compound	symmetry	system	experiment	method	remark	result
SnSi4Ge5	Cm	-	-	BLYP	doubtful: the k-points may have missed a band edge, or a crossing of bands	calculated max. energy gap near E_F 0.572 eV; calculated energy gap between occupied and unoccupied states 0.572 eV
Lu1 S4 V1	I4_1/amd	-	-	DFT (r2SCAN)	-	calculated max. energy gap near E_F 0.787 eV; calculated energy gap between occupied and unoccupied states 0.787 eV
ordered Ga0.4Al0.6Sb	Cm	Sn_Sb defect (site 1 of 5), 1 out of 15	-	PBE+D3(BJ)	-	calculated max. energy gap near E_F 0.358 eV; calculated energy gap between occupied and unoccupied states 0.000 eV
Al1 As1 In2 P2	P3m1	-	-	r2SCAN0	-	calculated max. energy gap near E_F 2.424 eV; calculated energy gap between occupied and unoccupied states 2.424 eV
Cd1 O6 Si2 Zn1	R3	-	-	DFT (LDA)	-	calculated max. energy gap near E_F 3.010 eV; calculated energy gap between occupied and unoccupied states 3.010 eV
BiAsO4	P21/c	-	-	HSE06@PBE	-	calculated max. energy gap near E_F 4.798 eV; calculated energy gap between occupied and unoccupied states 4.798 eV
CdI2-type hafnium disulphide	-	-	band gap = 1.99 eV (1T, CdI2-type, 300 K, optical absorption)	PBE+D3(BJ)	-	calculated max. energy gap near E_F 0.852 eV; calculated energy gap between occupied and unoccupied states 0.852 eV
ordered PbTe0.25Se0.75	Pm-3m	-	-	hybrid DFT (HSE06)	-	calculated max. energy gap near E_F 0.553 eV; calculated energy gap between occupied and unoccupied states 0.553 eV
wurtzite aluminum nitride	-	biaxially strained by -1.5% in the (0001) plane	unstrained AlN (hexagonal, P63mc): band gap = 6.0 eV	DFT-PBE	-	calculated max. energy gap near E_F 4.358 eV; calculated energy gap between occupied and unoccupied states 4.358 eV
LiNaAg2O2	C2/c	neutral Ag-on-Na antisite, 24-atom cell	-	DFT (LDA)	-	calculated max. energy gap near E_F 0.933 eV; calculated energy gap between occupied and unoccupied states 0.933 eV
LaCuOS (lanthanum copper oxysulfide)	P4/nmm	-	band gap = 3.1 eV (298 K)	DFT-PBE	-	calculated max. energy gap near E_F 1.629 eV; calculated energy gap between occupied and unoccupied states 1.629 eV
Cd1 O8 W2 Zn1	P2	neutral V_O defect (site 2 of 4), 24-site supercell	-	HSE06@PBE	-	calculated max. energy gap near E_F 2.372 eV; calculated energy gap between occupied and unoccupied states 2.372 eV
Mn1 Rb2 Te2	C2/c	neutral H_i defect, 30-site supercell	-	RPBE	-	calculated max. energy gap near E_F 1.071 eV; calculated energy gap between occupied and unoccupied states 1.071 eV
ordered GaP0.5As0.5	Cm	biaxial ε_∥ = -0.75% in (11-20) ∥ {110}_cubic	unstrained GaP0.5As0.5 (alloy, F-43m): band gap = 2.05 eV	r2SCANh	-	calculated max. energy gap near E_F 2.057 eV; calculated energy gap between occupied and unoccupied states 2.057 eV
Hg1 K4 P2	R-3m	Ba_K defect (9-fold site), 25% Ba doping, +0.8% biaxial strain in the (0001) plane	-	hybrid DFT (HSE06)	-	calculated max. energy gap near E_F 1.112 eV; calculated energy gap between occupied and unoccupied states 0.000 eV
Ca1 F7 H1 Sr3	Amm2	neutral V_F defect (site 4 of 5), 24-site supercell	-	HSE06@PBE	-	calculated max. energy gap near E_F 3.820 eV; calculated energy gap between occupied and unoccupied states 1.260 eV; total spin moment m_s of the cell 1 μ_B; maximum atom-resolved spin moment 0.030 μ_B
ordered ZnSe0.5Te0.5	R3m	neutral V_Te defect, in-plane biaxial strain of +0.5%, (0001) orientation (pseudocubic {111}), 28-atom simulation cell	undoped ZnSe0.5Te0.5 (alloy, F-43m): band gap = 2.12 eV	DFT (r2SCAN)	-	calculated max. energy gap near E_F 1.603 eV; calculated energy gap between occupied and unoccupied states 1.603 eV
galaxite (manganese aluminum oxide)	-	neutral V_Al defect, 28-site supercell	-	DFT-PBEsol	-	calculated max. energy gap near E_F 1.479 eV; calculated energy gap between occupied and unoccupied states 0.000 eV
ordered Ga0.25Al0.75Sb	R3m	-	-	DFT (LDA)	-	calculated max. energy gap near E_F 0.388 eV; calculated energy gap between occupied and unoccupied states 0.388 eV
As3 Be4 Ca2 P1	P1	-	-	HSE06@PBE	-	calculated max. energy gap near E_F 1.438 eV; calculated energy gap between occupied and unoccupied states 1.438 eV
PbCl2-type barium iodide	-	-	-	HSE06@PBE	-	calculated max. energy gap near E_F 4.397 eV; calculated energy gap between occupied and unoccupied states 4.397 eV
Bi1 S3 Sb3 Te3	-	Se_Te defect (site 1 of 3) in a sheet, 1 out of 6	-	DFT-PBE	-	calculated max. energy gap near E_F 0.811 eV; calculated energy gap between occupied and unoccupied states 0.811 eV
α-quartz GeO2	P3121	neutral O vacancy, 27-atom cell	undoped GeO2 (hexagonal, quartz type, P3121): band gap = 6.6 eV	HSE06@PBE	-	calculated max. energy gap near E_F 4.616 eV; calculated energy gap between occupied and unoccupied states 4.616 eV
As1 B12 P1	R3m	neutral As_P defect, 56-site supercell	-	HSE06@PBE	-	calculated max. energy gap near E_F 3.312 eV; calculated energy gap between occupied and unoccupied states 3.312 eV
B6P (boron subphosphide)	R-3m	neutral O_i defect, 28-site supercell	undoped B6P (boron carbide type, R-3m): band gap = 3.3 eV (300 K, indirect, E perpendicular to c, optical absorption)	MS2	-	calculated max. energy gap near E_F 2.621 eV; calculated energy gap between occupied and unoccupied states 2.621 eV
As1 Br1 Sb4 Te4	-	neutral V_Te defect (site 1 of 4) in a sheet, 20-site supercell	-	HSE06@PBE	-	calculated max. energy gap near E_F 0.536 eV; calculated energy gap between occupied and unoccupied states 0.536 eV
rhombohedral indium monoselenide	-	-	band gap = 1.32 eV (rhombohedral, indirect)	HSE06@PBE	-	calculated max. energy gap near E_F 0.866 eV; calculated energy gap between occupied and unoccupied states 0.866 eV
Sn2Ge3SiN8	Pm	neutral Sn vacancy (site 2 of 2), 28-atom cell	-	HSEsol	doubtful	calculated max. energy gap near E_F 0.904 eV; total spin moment m_s of the cell 4 μ_B
Si2N2O	Cmc21	neutral N vacancy, 30-atom cell	-	HSE06@PBE	-	calculated max. energy gap near E_F 2.179 eV; calculated energy gap between occupied and unoccupied states 1.671 eV; total spin moment m_s of the cell 1 μ_B; maximum atom-resolved spin moment 0.177 μ_B
Cl12 Cs4 Ge1 Ti1	R-3m	neutral O_i defect, 36-site supercell	-	hybrid DFT (HSE06)	doubtful: the step to a band edge, which was taken from another method's bands, may not hold here	calculated max. energy gap near E_F 3.531 eV; calculated energy gap between occupied and unoccupied states 3.531 eV
WMo3Se8	Pmm2	neutral W-on-Mo antisite (site 1 of 3), 24-atom cell	-	HSE06@PBE	-	calculated max. energy gap near E_F 1.218 eV; calculated energy gap between occupied and unoccupied states 1.218 eV
WS2 (tungsten disulphide)	-	P_S defect in a sheet, 1 out of 24	-	HSEsol	-	calculated max. energy gap near E_F 1.834 eV; total spin moment m_s of the cell 1 μ_B; maximum atom-resolved spin moment 0.094 μ_B